Calculated properties

Measurements on La3InN (Pm-3m) find a = 5.128 Å and a density of 6.821 g/cm³ (cubic, calculated from X-ray lattice parameter). At the DFT-PBEsol level, antiperovskite La3InN shows an a-axis length of 5.064 angstrom, a crystal density of 6.977 g cm⁻³ and a mean distance to the closest neighbouring atom of 2.742 angstrom.
In experiments on Li2AuSn (F-43m) at ambient pressure, a = 6.438 Å (diffraction). According to DFT-PBEsol, Li2AuSn (F-43m) (at 8 GPa) has an a-axis length of 6.235 angstrom, a crystal density of 9.031 g cm⁻³, a mean distance to the closest neighbouring atom of 2.700 angstrom, a shortest Sn nearest-neighbour distance of 2.700 angstrom, a distance from Sn to its farthest first-shell neighbor of 2.700 angstrom and a ΔV/V of -9.112 %.
Experiment gives ScAuSn (F-43m) a = 6.422 Å (MgAgAs type, X-ray powder diffraction). At the DFT-PBEsol level, half-Heusler ScAuSn (F-43m) shows an a-axis length of 6.420 angstrom, a crystal density of 9.052 g cm⁻³, a mean distance to the closest neighbouring atom of 2.780 angstrom, a shortest Au nearest-neighbour distance of 2.780 angstrom and a distance from Au to its farthest first-shell neighbor of 2.780 angstrom.
In the lab, LaP (Fm-3m) at ambient pressure shows a = 6.025 Å (X-ray diffraction) and a density of 5.157 g/cm³ (X-ray). At the DFT-PBEsol level, rock-salt LaP (Fm-3m) (P = 6 GPa) shows an a-axis length of 5.843 angstrom, a crystal density of 5.655 g cm⁻³, a mean distance to the closest neighbouring atom of 2.922 angstrom, a shortest P nearest-neighbour distance of 2.922 angstrom, a distance from P to its farthest first-shell neighbor of 2.922 angstrom and a ΔV/V of -6.545 %.
Experimentally, RuP2 (Pnnm) has a = 5.117, b = 5.891, c = 2.871 Å (diffraction, on the paper's own axes) and a density of 6.261 g/cm³ (x-ray). According to DFT-PBEsol, marcasite-type RuP2 has an a-axis length of 5.102 angstrom, a unit cell dimension b of 5.869 angstrom, a lattice constant c of 2.862 angstrom, a crystal density of 6.318 g cm⁻³ and a mean distance to the closest neighbouring atom of 2.270 angstrom.
In experiments on unstrained TiCu (amorphous), the density is 6.25 g/cm³. In experiments on unstrained TiCu (γ, B11, P4/nmm), a = 3.12, c = 5.9 Å. At the DFT-PBEsol level, gamma-TiCu (P4/nmm) (-1.2% biaxial strain in the (110) plane) shows an a-axis length of 3.073 angstrom, a lattice constant c of 5.765 angstrom, a crystal density of 6.798 g cm⁻³, a mean distance to the closest neighbouring atom of 2.535 angstrom, a shortest Ti nearest-neighbour distance of 2.572 angstrom and a distance from Ti to its farthest first-shell neighbor of 3.084 angstrom.
Experiment gives PbTe (Fm-3m) a = 6.45 Å (cubic NaCl type, 300 K) and a density of 8.2379 g/cm³ (single crystal, 303.2 K). At the DFT-PBEsol level, altaite (PbTe) shows an a-axis length of 6.442 angstrom, a crystal density of 8.318 g cm⁻³, a mean distance to the closest neighbouring atom of 3.221 angstrom and a mean interatomic distance between tellurium and its 6 nearest neighbouring atoms of 3.221 angstrom.
Experimentally, ZnTe (sphalerite type, F-43m) at ambient pressure has a density of 5.641 g/cm³ (298 K, X-ray diffraction). Experimentally, ZnTe (zincblende, F-43m) at ambient pressure has a = 6.09 Å (300 K). According to DFT-PBEsol, ZnTe (P = 3 GPa) has an a-axis length of 5.965 angstrom, a crystal density of 6.038 g cm⁻³, a mean distance to the closest neighbouring atom of 2.583 angstrom, a shortest Te nearest-neighbour distance of 2.583 angstrom, a distance from Te to its farthest first-shell neighbor of 2.583 angstrom and a ΔV/V of -4.822 %.
Experiment gives ZrAg (P4/nmm) a = 3.471, c = 6.603 Å (B11). According to DFT-PBEsol, B11 ZrAg has an a-axis length of 3.446 angstrom, a lattice constant c of 6.527 angstrom, a crystal density of 8.530 g cm⁻³ and a mean distance to the closest neighbouring atom of 2.878 angstrom.
At the DFT-PBEsol level, GaBNP (P3m1) ((0001) in-plane biaxial strain of +2.4%) shows an a-axis length of 3.256 angstrom, a lattice constant c of 5.324 angstrom, a crystal density of 4.264 g cm⁻³, a mean distance to the closest neighbouring atom of 1.792 angstrom, a shortest B nearest-neighbour distance of 1.578 angstrom and a distance from B to its farthest first-shell neighbor of 1.578 angstrom.
Experiment gives unstrained Na3P (Na3As type, P63/mmc) a = 4.99 Å and a density of 1.74 g/cm³ (298 K). At the DFT-PBEsol level, hexagonal Na3P (P63/mmc) ((0001) in-plane biaxial strain of +1%) shows an a-axis length of 4.965 angstrom, a lattice constant c of 8.733 angstrom, a crystal density of 1.781 g cm⁻³, a mean distance to the closest neighbouring atom of 2.870 angstrom, a shortest Na nearest-neighbour distance of 2.866 angstrom and a distance from Na to its farthest first-shell neighbor of 3.231 angstrom.
At the DFT-PBEsol level, TiRu2Al (P4/mmm) shows an a-axis length of 4.234 angstrom, a lattice constant c of 3.039 angstrom, a crystal density of 8.440 g cm⁻³ and a mean distance to the closest neighbouring atom of 2.606 angstrom.
At the DFT-PBEsol level, TaVN2 (P-6m2) shows an a-axis length of 2.840 angstrom, a lattice constant c of 5.495 angstrom, a crystal density of 11.24 g cm⁻³ and a mean distance to the closest neighbouring atom of 2.114 angstrom.
In experiments on ScSb (Fm-3m) at ambient pressure, a = 5.834 Å (295 K, powder X-ray diffraction). According to DFT-PBEsol, rock-salt ScSb (Fm-3m) (P = 1.5 GPa) has an a-axis length of 5.770 angstrom, a crystal density of 5.763 g cm⁻³, a mean distance to the closest neighbouring atom of 2.885 angstrom, a shortest Sc nearest-neighbour distance of 2.885 angstrom, a distance from Sc to its farthest first-shell neighbor of 2.885 angstrom and a ΔV/V of -1.985 %.
At the DFT-PBEsol level, ScAl2N3 (I-4m2) (-1% uniaxial strain along [110]) shows an a-axis length of 3.191 angstrom, a lattice constant c of 13.72 angstrom, a crystal density of 3.351 g cm⁻³, a mean distance to the closest neighbouring atom of 1.941 angstrom, a shortest Al nearest-neighbour distance of 1.916 angstrom and a distance from Al to its farthest first-shell neighbor of 1.918 angstrom.
According to DFT-PBEsol, InAlP2 (P-4m2) (+1.6% uniaxial strain along [110]) has an a-axis length of 4.029 angstrom, a lattice constant c of 5.633 angstrom, a crystal density of 3.700 g cm⁻³, a mean distance to the closest neighbouring atom of 2.424 angstrom, a shortest P nearest-neighbour distance of 2.389 angstrom and a distance from P to its farthest first-shell neighbor of 2.532 angstrom.
In the lab, MoC (P-6m2) shows a = 2.91, c = 2.82 Å (γ, Bh) and a density of 8.774 g/cm³ (WC type, 298 K, theoretical, from lattice constants). At the DFT-PBEsol level, γ-MoC (P-6m2) shows an a-axis length of 2.890 angstrom, a lattice constant c of 2.807 angstrom, a crystal density of 8.826 g cm⁻³ and a mean distance to the closest neighbouring atom of 2.181 angstrom.
Experimentally, WC (P-6m2) at ambient pressure has a density of 15.7 g/cm³ (pore-free). Experimentally, WC (hexagonal, P-6m2) at ambient pressure has a = 2.9, c = 2.8 Å. According to DFT-PBEsol, hexagonal WC (P = 7.5 GPa) has an a-axis length of 2.880 angstrom, a lattice constant c of 2.813 angstrom, a crystal density of 16.09 g cm⁻³, a mean distance to the closest neighbouring atom of 2.178 angstrom, a shortest W nearest-neighbour distance of 2.178 angstrom and a distance from W to its farthest first-shell neighbor of 2.178 angstrom.
In the lab, BN (cubic (borazon), F-43m) at ambient pressure shows a density of 3.45 g/cm³ (single crystal). In the lab, BN (zinc blende, F-43m) shows a = 3.615 Å (high-pressure form). At the DFT-PBEsol level, BN (F-43m) (P = 4 GPa) shows an a-axis length of 3.595 angstrom, a crystal density of 3.547 g cm⁻³, a mean distance to the closest neighbouring atom of 1.557 angstrom, a shortest N nearest-neighbour distance of 1.557 angstrom, a distance from N to its farthest first-shell neighbor of 1.557 angstrom and a ΔV/V of -1.012 %.
Experiment gives CsK2Sb (DO3 type, cubic, Fm-3m) at ambient pressure a = 8.61 Å. At the DFT-PBEsol level, cubic CsK2Sb (P = 1.5 GPa) shows an a-axis length of 8.308 angstrom, a crystal density of 3.855 g cm⁻³, a mean distance to the closest neighbouring atom of 3.598 angstrom, a shortest K nearest-neighbour distance of 3.598 angstrom, a distance from K to its farthest first-shell neighbor of 3.598 angstrom and a ΔV/V of -8.367 %.
Measurements on LaAgSb2 (P4/nmm) find a = 4.391, c = 10.848 Å (tetragonal ZrCuSi2-type, powder XRD). According to DFT-PBEsol, LaAgSb2 (P4/nmm) has an a-axis length of 4.378 angstrom, a lattice constant c of 10.65 angstrom, a crystal density of 7.981 g cm⁻³, a mean distance to the closest neighbouring atom of 3.004 angstrom, a shortest Ag nearest-neighbour distance of 2.844 angstrom and a distance from Ag to its farthest first-shell neighbor of 3.095 angstrom.
In the lab, BAs (F-43m) shows a = 4.777 Å (cubic, 298 K) and a density of 5.22 g/cm³. According to DFT-PBEsol, cubic BAs (F-43m) has an a-axis length of 4.775 angstrom, a crystal density of 5.232 g cm⁻³, a mean distance to the closest neighbouring atom of 2.067 angstrom and a mean interatomic distance between boron and its 4 nearest neighbouring atoms of 2.067 angstrom.
As measured, Cs2TiCl6 (Fm-3m) has a = 10.24 Å and a density of 3.28 g/cm³ (298 K). According to DFT-r2SCAN, Cs2TiCl6 (Fm-3m) has an a-axis length of 10.31 angstrom, a crystal density of 3.187 g cm⁻³, a mean distance to the closest neighbouring atom of 2.644 angstrom, a shortest Cl nearest-neighbour distance of 2.356 angstrom and a distance from Cl to its farthest first-shell neighbor of 2.356 angstrom.
When TiC (Fm-3m) at ambient pressure is measured, a = 4.32 Å. When TiC (face-centred cubic, Fm-3m) at ambient pressure is measured, the density is 4.93 g/cm³ (298 K). According to DFT-PBEsol, cubic TiC (P = 3 GPa) has an a-axis length of 4.277 angstrom, a crystal density of 5.083 g cm⁻³, a mean distance to the closest neighbouring atom of 2.139 angstrom, a shortest C nearest-neighbour distance of 2.139 angstrom, a distance from C to its farthest first-shell neighbor of 2.139 angstrom and a ΔV/V of -1.088 %.
At the DFT-PBEsol level, BeZnSe2 (R3m) shows an a-axis length of 3.810 angstrom, a lattice constant c of 18.75 angstrom, a crystal density of 4.910 g cm⁻³, a mean distance to the closest neighbouring atom of 2.279 angstrom, a shortest Zn nearest-neighbour distance of 2.393 angstrom and a distance from Zn to its farthest first-shell neighbor of 2.427 angstrom.
In experiments on ZnS (F-43m), a = 5.41 Å (cubic, 300 K) and the density is 4.1 g/cm³ (sphalerite). According to DFT-PBEsol, zinc-blende ZnS (F-43m) has an a-axis length of 5.359 angstrom, a crystal density of 4.206 g cm⁻³, a mean distance to the closest neighbouring atom of 2.320 angstrom and a minimum nearest-neighbour distance for Zn of 2.320 angstrom.
Experimentally, unstrained La2O3 (hexagonal A-type, P-3m1) has a = 3.938, c = 6.128 Å. Experimentally, unstrained La2O3 (hexagonal, P-3m1) has a density of 6.51 g/cm³ (X-ray). At the DFT-PBEsol level, A-La2O3 (uniaxial strain ε = +1% along [11-20]) shows an a-axis length of 3.897 angstrom, a lattice constant c of 6.021 angstrom, a crystal density of 6.777 g cm⁻³, a mean distance to the closest neighbouring atom of 2.413 angstrom, a shortest O nearest-neighbour distance of 2.351 angstrom and a distance from O to its farthest first-shell neighbor of 2.718 angstrom.
At the DFT-PBEsol level, AlB2P2As (I-4m2) shows an a-axis length of 3.439 angstrom, a lattice constant c of 15.20 angstrom, a crystal density of 3.427 g cm⁻³, a mean distance to the closest neighbouring atom of 2.082 angstrom, a shortest As nearest-neighbour distance of 2.096 angstrom and a distance from As to its farthest first-shell neighbor of 2.096 angstrom.
Experiment gives LiH (Fm-3m) a = 4.1 Å and a density of 0.78 g/cm³ (relative density). At the DFT-PBEsol level, rock-salt LiH shows an a-axis length of 3.980 angstrom, a crystal density of 0.837 g cm⁻³ and a mean distance to the closest neighbouring atom of 1.990 angstrom.
At the DFT-PBEsol level, InAlN2 (R3m) shows an a-axis length of 3.298 angstrom, a lattice constant c of 16.37 angstrom, a crystal density of 5.485 g cm⁻³, a mean distance to the closest neighbouring atom of 1.951 angstrom, a shortest Al nearest-neighbour distance of 1.862 angstrom and a distance from Al to its farthest first-shell neighbor of 1.983 angstrom.
Experimentally, Be (hcp, P63/mmc) at ambient pressure has a = 2.286, c = 3.584 Å. Experimentally, Be (α, P63/mmc) at ambient pressure has a density of 1.85 g/cm³. At the DFT-PBEsol level, Be (P63/mmc) (P = 2.5 GPa) shows an a-axis length of 2.238 angstrom, a lattice constant c of 3.543 angstrom, a crystal density of 1.948 g cm⁻³, a mean distance to the closest neighbouring atom of 2.192 angstrom, a shortest Be nearest-neighbour distance of 2.192 angstrom and a distance from Be to its farthest first-shell neighbor of 2.238 angstrom.
According to DFT-r2SCAN, GaBAs2 (R3m) ((0001) in-plane biaxial strain of +0.8%) has an a-axis length of 3.726 angstrom, a lattice constant c of 18.35 angstrom, a crystal density of 5.202 g cm⁻³, a mean distance to the closest neighbouring atom of 2.185 angstrom, a shortest As nearest-neighbour distance of 2.069 angstrom and a distance from As to its farthest first-shell neighbor of 2.438 angstrom.